Computed values

ordered Si₀.₆₂₅Ge₀.₃₇₅ (space group #1); optB88-vdW; mean atomic volume: 20.0 A^3/atom
C54 TiSi2 (space group Fddd); MACE-MPA-0 (machine-learned potential) (remark: without LO-TO splitting); highest Γ-point phonon frequency: 375 1/cm
BeZnCdS2Se (space group P21); HSE06; directionally averaged hole effective mass (harmonic mean): 0.419 m₀; modulus of rigidity (Hill average): 32.93 GPa; VRH Young's modulus: 85.64 GPa; frequency of the highest optical mode at Γ in the computed cell: 547.7 1/cm; mixing enthalpy with respect to Cmc21 Be₂CdS₂Se and Cmc21 Zn₂CdS₂Se: 4.201 meV/atom; Hill-averaged Poisson ratio: 0.300
RbBrF2 (space group R-3m), -2.25% biaxial strain in the (0001) plane; HISS; mean atomic volume: 26.8 A^3/atom
N (space group #194); PBEsol+D3 (remark: doubtful: it relaxed to a cell whose proportions differ from the given one's by over 8%); mean atomic volume: 21.2 A^3/atom
O1 Sc2 (space group #164); revTPSS; N(E) within ~0.2 eV of EF: 0.935 states/eV per atom; mean carrier speed at the Fermi energy: 2.491 10⁵ m/s
GdIr2Ga2 (space group I4/mmm), +2% uniaxial strain along [001], other dimensions held; PBEsol; N(E) within ~0.2 eV of EF: 0.562 states/eV per atom; spin polarization near the Fermi level: -11.48 %; max. atomic spin moment ms: 7.020 μB; energy difference ΔE with respect to the unstrained lattice: 4.743 meV/atom; uniaxial normal stress (compression negative): 4.098 GPa
ordered Sn₀.₅Ge₀.₅ (space group #187), -0.75% axial strain in the [0001] direction; r2SCAN; lattice constant a: 4.321 Å; lattice constant c: 7.085 Å; density ρ: 5.545 g/cm³; mean nearest-neighbour (NN) spacing: 2.560 Å; shortest bond length from Ge to its first coordination sphere: 2.471 Å; d_max from Ge to its first coordination shell: 2.649 Å
As1 Au1 Pb1 (space group #156); rMS-RPBEl (remark: doubtful); mean carrier speed at the Fermi energy: 9.943 10⁵ m/s
ordered ZrS₀.₅SeTe₀.₅ (space group #6), uniaxial ε_[001] = +2.4%, ε⊥ = 0; LDA; N(E) within ~0.2 eV of EF: 0.160 states/eV per atom; energy difference ΔE with respect to the unstrained lattice: 4.706 meV/atom; uniaxial normal stress (compression negative): 2.539 GPa
CdI2-type HfS₂, +2.4% axial strain in the [11̄00] direction; HSE06+D3(BJ); calculated energy band gap: 1.83 eV; vs expt.: unstrained HfS2 (1T octahedral layered, P-3m1): band gap 1.96 eV
Zn2GaPN4 (space group I-4); PBEsol; mean atomic volume: 10.6 A^3/atom
Al1 B3 P2 Sb2 (space group #156); PBEsol; modulus of rigidity (Hill average): 71.42 GPa; VRH Young's modulus: 175.0 GPa; elastic stiffness constant C11: 201.0 GPa; elastic stiffness constant C12: 66.26 GPa; elastic stiffness constant C13: 37.46 GPa; elastic stiffness constant C33: 274.8 GPa
Au4 Cd2 La5 Y1 (space group #107), lattice parameters set to La₅YAu₄Zn₂ values; PBEsol (remark: without LO-TO splitting); highest Γ-point phonon frequency: 148 1/cm
chalcopyrite MgSiAs2 (space group I-42d), +5.4% shear strain between [001] and [100]; r2SCAN; mean nearest-neighbour (NN) spacing: 2.413 Å; shortest bond length from As to its first coordination sphere: 2.341 Å; d_max from As to its first coordination shell: 2.636 Å
KLaSe2 (space group P-3m1); PET-OMAD-S (machine-learned potential); mean atomic volume: 31.9 A^3/atom
C1 N3 V2 Zr2 (space group #6); PET-MAD-S 1.6 (machine-learned potential); mean atomic volume: 10.6 A^3/atom
PdCuAsS (space group P4/nmm); MACE-MPA-0 (machine-learned potential) (remark: without LO-TO splitting); highest Γ-point phonon frequency: 307 1/cm
Bi1 Br6 Cs1 Mg1 (space group #149); AM05 (remark: doubtful: it relaxed to a cell whose proportions differ from the given one's by over 8%); formation energy from the elements: -1.50 eV atom⁻¹
ZnI2 (space group P-3m1); PET-MAD-S 1.6+D3(BJ) (machine-learned potential); softest optical mode frequency at q = 0 (negative if unstable): 57.64 1/cm
Al2Ga2SbAs3 (space group Pmm2), -0.75% biaxial strain in the (001) plane; HSE06; lattice constant a: 4.076 Å; b: 4.076 Å; lattice constant c: 11.66 Å; density ρ: 4.629 g/cm³; mean nearest-neighbour (NN) spacing: 2.488 Å; shortest bond length from Sb to its first coordination sphere: 2.598 Å
Mg3NiSc4 (space group Im-3m); PBEsol; transverse acoustic velocity vT in polycrystalline form: 3.282 km s⁻¹; Debye temperature ΘD from the average sound velocity: 398.4 K
Ga2BP3 (space group Cmc21), +1.5% uniaxial strain along [010]; LC-ωPBE; calculated energy band gap: 6.04 eV
SrCaLi2Sn2 (space group P-3m1); HSE06; N(E) within ~0.2 eV of EF: 0.453 states/eV per atom; modulus of rigidity (Hill average): 23.73 GPa; VRH Young's modulus: 56.94 GPa; Hill-averaged Poisson ratio: 0.200; polycrystalline longitudinal elastic wave velocity vl: 4.045 km s⁻¹; transverse acoustic velocity vT in polycrystalline form: 2.478 km s⁻¹
K1 Li1 S1 (space group #194); PBEsol; formation energy from the elements: -1.21 eV atom⁻¹
rock-salt ScSe (space group Fm-3m), +0.75% biaxial strain in the (110) plane; SevenNet-l3i5 (machine-learned potential); softest optical mode frequency at q = 0 (negative if unstable): 217.9 1/cm
NbAu (space group P4/mmm); PBEsol; formation energy from the elements: -0.15 eV atom⁻¹
Cu2 Ge1 S1 Se2 (space group #36); MACE-MPA-0 (machine-learned potential); mean atomic volume: 21.0 A^3/atom
Ga2 Mg2 O5 (space group #160); HSE06; calculated energy band gap: 4.13 eV
ordered Mg₀.₂Zn₀.₈Se₀.₈Te₀.₂ (space group #8); PET-OMAD-S (machine-learned potential); formation energy from the elements: -0.71 eV atom⁻¹
S1 Sc3 Se2 (space group #71), +1% axial strain in the [001] direction; HSE06 (remark: without LO-TO splitting); highest Γ-point phonon frequency: 384 1/cm
Ge1 Te2 Zn1 (space group #156); revM06; calculated energy band gap: 2.86 eV